When Pb2LiCuS2F2 (P-4m2) (-3.6% biaxial strain in the (001) plane) is calculated with PBEsol, the V/N is 16 Å³/atom. When MgNiGa (I4mm, no. 107) is calculated with PBEsol, the V/N is 14 Å³/atom. When TaRh2Al (P4/mmm, no. 123) is calculated with PET-MAD-S 1.6 (machine-learned potential), the V/N is 15 Å³/atom. When Sn3SeTe2 (I4/mmm) (at 3 GPa) is calculated with BEEF-vdW, the V/N is 30 Å³/atom. We ran r2SCAN on BaRuPF (P4/nmm, no. 129) (-1% uniaxial strain along [100]) and found that its V/N is 19 Å³/atom. We ran MACE-MPA-0 (machine-learned potential) on sillenite Bi12TiO20 and found that its V/N is 17 Å³/atom. In the lab, it shows a volume of 16.09 Å³/atom (293 K, diffraction). When Ag2LaYS4 (I-4m2, no. 119) is calculated with r2SCAN, the V/N is 23 Å³/atom. When CuAu2In2 (P-3m1, no. 164) is calculated with r2SCAN, the V/N is 20 Å³/atom.